| Crystal | Symmetry | System | Method | Remark | Result | lab value |
|---|---|---|---|---|---|---|
| trigonal Mo1 S3 Se1 Ta1 | P3m1, no. 156 | +3% biaxial strain in the (0001) plane | PW91 | - | density of states within about 0.2 eV of the Fermi level 0.433 states/eV per atom | - |
| tetragonal ordered MgSe$_{0.8}$Te$_{0.2}$ | I$\bar{4}$m2, no. 119 | - | PBEsol+D3(BJ) | - | volume 26.6 Å³/atom | - |
| monoclinic Hf1 O6 Sr2 Ti1 | C2/m, no. 12 | - | optB88-vdW | - | mean electron effective mass 0.75 m_e | - |
| orthorhombic C1 Mn1 P1 | Pmm2, no. 25 | - | PBE | - | volume 10.7 Å³/atom | - |
| Mo3VS8 | Pmm2 | +0.5% biaxial strain in the (010) plane | PBE+D3(BJ) | - | lattice constant a 3.164 Å; lattice constant b 11.84 Å; lattice constant c 5.488 Å; density 4.809 g/cm³; mean distance to the nearest neighbour 2.378 Å; shortest distance from V to its first shell of neighbours 2.342 Å | - |
| trigonal ordered Mg$_{0.5}$Cd$_{0.5}$S | P3m1, no. 156 | -3% uniaxial strain along [11-20], other dimensions held | PBEsol | without LO-TO splitting | highest zone-center phonon frequency 351 cm-1 | - |
| trigonal Bi1 Br1 Mn2 | P3m1, no. 156 | - | r²SCAN | - | net magnetic moment 0.00 μB/atom | - |
| rhombohedral Al1 Ga2 In1 S6 | R3, no. 146 | - | LDA | - | volume 18.3 Å³/atom | - |
| monoclinic Ge2 Pd1 Pt3 Si2 | Pm, no. 6 | +2% biaxial strain in the (001) plane | PBEsol | - | volume 15.7 Å³/atom | - |
| orthorhombic Ca1 O6 Sr1 Zr2 | Amm2, no. 38 | - | PBEsol | doubtful | hole mass (harmonic mean over directions) 1.681 m_e | - |
| CuSe | - | sheet | r²SCAN | - | density of states within about 0.2 eV of the Fermi level 0.651 states/eV per atom | - |
| Ge3As4 | P31c | - | LDA | - | formation energy 0.14 eV/atom | - |
| hexagonal Mo1 P1 | P$\bar{6}$m2, no. 187 | +1.2% uniaxial strain along [11-20] | PBE | - | density of states within about 0.2 eV of the Fermi level 0.418 states/eV per atom; mean Fermi velocity 5.864 10⁵ m/s; energy relative to the unstrained cell 1.695 meV/atom; uniaxial stress, positive in tension 3.191 GPa | - |
| Cu2SnS3 | Cc | -0.8% biaxial strain in the (100) plane | PBEsol | - | lattice constant a 6.626 Å; lattice constant b 11.33 Å; lattice constant c 6.567 Å; density 4.887 g/cm³; mean distance to the nearest neighbour 2.287 Å; shortest distance from Sn to its first shell of neighbours 2.406 Å | Cu2SnS3 (Cc): a = 6.653, b = 11.537, c = 6.665 Å (single crystal, single-crystal X-ray diffraction, on the paper's own axes); unstrained Cu2SnS3 (monoclinic, Cc): density 4.708 g/cm³ (single crystal, X-ray density) |
| rhombohedral Al1 Ga1 In2 O6 | R3, no. 146 | +0.8% biaxial strain in the (0001) plane | PBEsol | - | lattice constant a 5.274 Å; lattice constant c 13.66 Å; density 6.396 g/cm³; mean distance to the nearest neighbour 1.983 Å; shortest distance from Ga to its first shell of neighbours 1.981 Å; longest distance from Ga to its first shell of neighbours 2.096 Å | - |
| rhombohedral F6 Li1 Pt1 | R$\bar{3}$, no. 148 | -1% uniaxial strain along [0001] | AM05 | - | volume 11.8 Å³/atom | - |
| WC-type WN | - | - | PBEsol | - | elastic Debye temperature 514.7 K | - |
| tetragonal Cr1 N1 | I4/mmm, no. 139 | - | HSE03 | - | net magnetic moment 0.00 μB/atom | - |
| η-AuSn$_{4}$ | Ccce, no. 68 | -0.75% biaxial strain in the (001) plane | PBEsol | - | computed band gap 0.00 eV | - |
| orthorhombic Co3 Ir3 W2 | Amm2, no. 38 | - | PBEsol | - | net magnetic moment 0.15 μB/atom | - |
| alpha-V$_{2}$O$_{5}$ | - | - | r²SCAN | - | volume 12.6 Å³/atom | volume 12.65 Å³/atom (diffraction) |
| monoclinic As2 O7 Zn2 | C2/m, no. 12 | -1% biaxial strain in the (010) plane | PET-OMat-S (machine-learned potential) | - | volume 12.4 Å³/atom | unstrained As2 O7 Zn2 (C2/c): volume 12.13 Å³/atom (240 K, diffraction) |
| beta-FeSO$_{4}$ | - | +2% uniaxial strain along [001] | PBEsol | doubtful: the gap is so narrow that the bands may be crossed or inverted | computed band gap 0.02 eV | - |
| cubic Ga1 Mn3 | Pm$\bar{3}$n, no. 223 | - | WC | not the ground state; doubtful | net magnetic moment 0.28 μB/atom | Ga1 Mn3 (D0_22, I4/mmm): saturation moment per atom 0.1 μB |
| rhombohedral As1 Br1 Zn2 | R3m, no. 160 | - | PET-OMat-S (machine-learned potential) | doubtful: it relaxed to a cell whose proportions differ from the given one's by over 8% | volume 28.6 Å³/atom | - |
| rhombohedral As1 Bi1 O6 Ru2 | R3, no. 146 | +0.5% biaxial strain in the (0001) plane | PBE | - | computed band gap 0.00 eV | - |
| monoclinic Co1 Ni1 Si4 | C2/m, no. 12 | -0.75% biaxial strain in the (001) plane | PBEsol | - | lattice constant a 12.41 Å; lattice constant b 3.740 Å; lattice constant c 6.580 Å; density 5.072 g/cm³; mean distance to the nearest neighbour 2.288 Å; shortest distance from Si to its first shell of neighbours 2.277 Å | - |
| TaWS4 | P-6m2 | +1.5% biaxial strain in the (0001) plane | r²SCAN+D3(BJ) | - | computed band gap 0.00 eV | - |
| trigonal ordered Cd$_{0.5}$Zn$_{0.5}$Te | P3m1, no. 156 | -0.75% uniaxial strain along [11-20] | PBEsol | - | volume 30.7 Å³/atom | - |
| tetragonal Hg1 O6 S1 W1 | P$\bar{4}$2$_{1}$m, no. 113 | - | r²SCAN+rVV10 | - | computed smallest direct gap 2.066 eV | - |
| Li4CuF5 | I4/mmm | - | PBEsol | - | volume 9.2 Å³/atom | - |
| monoclinic Ir3 O8 Ti1 | C2/m, no. 12 | - | PBEsol | - | formation energy -1.41 eV/atom | - |